Computed values

Formula  Space group  Case  Theory  Remark  Result  observed
HfSeTe  P3m1  ultrathin sheet, N = 3 layers  LDA  doubtful  E_vac − EF 5.15 eV  -
Si₆Ge₅C  Cm  neutral Heᵢ defect, 36-atom cell, μi = μi(pure element)  PET-OMat-S (machine-learned potential)  -  E_f 1.06 eV  -
SeS  P4/mmm  -  AM05  -  density of states within about 0.4 eV of the Fermi energy 0.507 states/eV per atom  -
NbWTeS3  -  sheet  MACE-MPA-0 (machine-learned potential)  -  enthalpy of mixing from the two-dimensional end members NbWS₄ and NbWTe₄ of the same structure type 31.28 meV atom⁻¹  -
PbSnS2  Amm2  (010) surface, 6.2 Å film  GGA-PBEsol  -  surface energy γ 0.51 J m-2  -
B2 AgCd  -  neutral Ag(Cd) defect, 32-site supercell, μ_Ag at the Ag-rich limit  PET-OMAD-S (machine-learned potential)  -  E_f 0.04 eV  -
GaAl₂As₃  -  (100)-oriented film, ≈10-Å-thick layer, film plane {110} in the underlying cubic frame, outermost As exchanged for Sb  GGA-PBEsol  -  ionization potential (IP) 4.70 eV  -
TiCrB4  P6/mmm  -  TPSS  -  density of states within about 0.4 eV of the Fermi energy 0.374 states/eV per atom; degree of spin polarisation around EF 60.16 %; maximum spin magnetic moment on a single atom 1.997 Bohr magnetons  -
Rb₂Zr₃OF₁₂  R3̄m  neutral Rbᵢ defect, 36-atom cell, μi = μi(pure element)  GGA-PBEsol  -  E_f 1.06 eV  -
MnS  R-3m  As substituting for S, 1 in 14  GGA-PBEsol  doubtful  total spin magnetic moment of the cell 0.006 Bohr magnetons; maximum spin magnetic moment on a single atom 4.464 Bohr magnetons  -
ZrN  P6₃/mmc  -  rVV10  -  density of states within about 0.2 eV of the Fermi energy 0.262 states/eV per atom; average Fermi velocity 4.647 10⁵ m/s  -
black As  -  -  PBEsol+D3(BJ)  -  density of states within about 0.2 eV of the Fermi energy 0.096 states/eV per atom  -
rutile GeO₂  -  -  LDA  -  calculated Eg (direct) 1.458 eV  band gap = 4.68 eV (rutile)
AlB2-type YB2  P6/mmm  -  MACE-MPA-0 (machine-learned potential)  -  volume per atom 11.9 Å³ per atom  volume = 11.98 Å³/atom (diffraction)
ferroelectric orthorhombic HfO₂  -  -  GGA-PBEsol  -  lattice parameter along the a axis 5.205 Å; b-axis lattice constant 4.998 Å; c-axis lattice parameter 5.021 Å; mass density 10.70 g/cm^3; avg. NN distance rNN 2.054 Å; mean bond length at the Hf site for 7-fold coordination 2.133 Å  HfO2 (phase not stated): density = 10.108 g/cm³ (X-ray diffraction)
SnPb₃Se₄  -  ultrathin sheet  GGA-PBEsol  -  enthalpy of mixing from the two-dimensional end members SnSe and PbSe of the same structure type 2.263 meV atom⁻¹  -
TaWMo₁₀  I4/mmm  -  EAM (force field)  -  volume per atom 15.8 Å³ per atom  -
ZrWN₂O₂  Pc  -  GGA-PBEsol  -  mass density 8.537 g/cm^3; avg. NN distance rNN 1.980 Å; lattice parameter along the a axis 5.027 Å; b-axis lattice constant 5.051 Å; c-axis lattice parameter 5.201 Å; angle β between the conventional lattice vectors a and c 99.23 deg  -
CsKH₂F₄  I422  -  PET-MAD-S 1.6 (machine-learned potential)  -  volume per atom 16.2 Å³ per atom  -
MgZnGeO₄  Imma  -  GGA-PBEsol  -  mass density 5.250 g/cm^3; avg. NN distance rNN 1.872 Å; lattice parameter along the a axis 5.843 Å; b-axis lattice constant 5.904 Å; c-axis lattice parameter 8.299 Å; mean bond length at the Ge site for 4-fold coordination 1.790 Å  -
Cd₁₀SeSTe₈  Cm  -  GGA-PBE  -  volume per atom 34.5 Å³ per atom  -
NiFe (112̄0) surface  R3̄m  5.0 Å thick film  GGA-PBE  -  E_vac − EF 4.28 eV  -
ZrPt  -  (001)-oriented film, ≈8 Å thick, Pt → Al substitution at the outermost Pt sites  GGA-PBEsol  -  density of states within about 0.2 eV of the Fermi energy 0.929 states/eV per atom  -
Sc3In2N5  I4/mmm  (110) surface, 9.2 Å film  GGA-PBEsol  doubtful: it includes the strain energy of another functional's geometry  surface energy γ 1.18 J m-2  -